Simulation summary

Formula & Symmetry & System & Functional & Remark & Result & observed \\
\hline
Sr2Mg6Zn3 & P-62m, hexagonal & - & HSE & - & computed band gap 0.0 eV & - \\
Mn3Ir & Pm-3m, cubic & - & DFT-LDA & doubtful & mean Fermi velocity 3.212 10⁵ m/s & - \\
BaPb2Ti3O9 & Pm, monoclinic & neutral Ba-on-Pb antisite (BaPb) (site 1 of 2), 30-atom cell, from the pure elements & DFT-LDA & doubtful: it includes the strain energy of another functional's geometry & defect formation energy -4.4 eV & - \\
γ-GaSe & R3m, rhombohedral & vanadium incorporated on the Ga sublattice (site 2 of 2), 25% V & HSE & - & computed gap between filled and empty levels 0.057 eV; net spin moment of the cell 2 μB; largest spin moment on one atom 2.140 μB & - \\
CaCu6Sb4 & P3, trigonal & neutral Ca-on-Sb antisite (CaSb) (9-fold site), 33-atom cell, from the pure elements & DFT-LDA & doubtful: it includes the strain energy of another functional's geometry & defect formation energy -1.6 eV & - \\
In2Ga4PAs5 & P3m1, trigonal & - & HSE & - & computed widest gap near the Fermi level 0.794 eV; computed gap between filled and empty levels 0.794 eV & - \\
1T-TiS2 & P-3m1 & Y substituting for Ti, 1 in 9 & HSE06+D3(BJ) & - & computed widest gap near the Fermi level 0.788 eV; computed gap between filled and empty levels 0.000 eV & TiS2 (P-3m1): band gap = 0.3 eV (give or take 0.1, an indirect gap, at an unstated temperature, by angle-resolved photoemission, on a nearly stoichiometric sample) \\
3R-AgInO2 & - & Ca incorporated on the Ag sublattice (CaAg), 1 in 7 & rev-vdW-DF2 & doubtful: it includes the strain energy of another functional's geometry & substitution energy -3.5 eV & - \\
FePd2Cu & - & (100) film, about 8 Å thick ({110} on the underlying tetragonal axes), with Ag for the outermost Cu & HISS & - & computed band gap 0.0 eV & - \\
Nb2MoVS8 & P-6m2, hexagonal & Sb incorporated on the S sublattice (Sb_S) (site 1 of 4), 12.5% Sb & HSE06+D3(BJ) & - & density of states within about 0.4 eV of the Fermi level 0.191 states/eV per atom; spin polarisation near the Fermi level -26.44 %; net spin moment of the cell 0.172 μB; largest spin moment on one atom 1.042 μB & - \\
Y2PdSe & R-3m, rhombohedral & - & MS1 & - & density of states within about 0.4 eV of the Fermi level 0.632 states/eV per atom & - \\
WAlO4 & Cmmm & (100) surface, 9.5 Å film & r²SCAN+SOC & - & surface energy 2.8 J/m² & - \\